formula, space group, system, functional, remark, result, observed
tin hafnium fluoride (Sn3HfF10), No. 47, at 3 GPa, DFT (LDA), -, theoretical smallest direct gap 2.293 eV, -
indium lithium oxide (InLiO), No. 123, -, DFT (r2SCAN), -, density of states within about 0.2 eV of the Fermi level 0.118 states/eV per atom, -
Ba2TiSnO6, P4/mmm, at 6 GPa, rigid-ion Morse (force field), -, volume 13 Å³ per atom, -
tantalum vanadium niobium oxide (TaVNb2O10), No. 1, -4.5% biaxial strain in the (010) plane, DFT (PBE), -, theoretical band gap 1.6 eV, -
intermetallic YAg5, No. 191, -, DFT (PBEsol), -, density 8.875 g/cm³; mean distance to the nearest neighbour 2.808 Å; lattice constant a 5.427 Å; lattice constant c 4.608 Å; mean distance from the Y site to its 18 nearest neighbours 3.418 Å, -
barium zirconium titanium oxide (Ba3ZrTi2O9), No. 38, +1% biaxial strain in the (001) plane, HSE06+D3(BJ)-ATM, -, theoretical smallest direct gap 3.799 eV, -
intermetallic PtFe, No. 221, -, MACE-MPA-0 (machine-learned potential), not the ground state, formation energy -0.1 eV per atom, PtFe (P4/mmm): formation enthalpy -46 kJ/mol (high-temperature direct synthesis calorimetry)
SnGeSTe, No. 160, +3.38% shear strain between [1-100] and [0001], rev-vdW-DF2, doubtful: the gap is so narrow that the bands may be inverted, mean electron effective mass 0.15 electron masses, -
Rh3Cu3Sn2, R-3m, -, revPBE, -, density of states within about 0.2 eV of the Fermi level 0.642 states/eV per atom, -
intermetallic Au5Bi, No. 155, -, DFT (PBE), -, formation energy 0.0 eV per atom, -
CsAgF3, I4/mcm, -2.4% biaxial strain in the (100) plane, PET-OMat-S (machine-learned potential), -, "energy relative to the unstrained cell 5.177 meV/atom; mean in-plane stress, positive in tension -1.894 GPa", -
hafnium titanium nickel silicide (Hf2TiNiSi8), No. 6, -, PET-OMat-S (machine-learned potential), -, lowest optical phonon at the zone centre (negative if imaginary) 93.33 cm⁻¹, -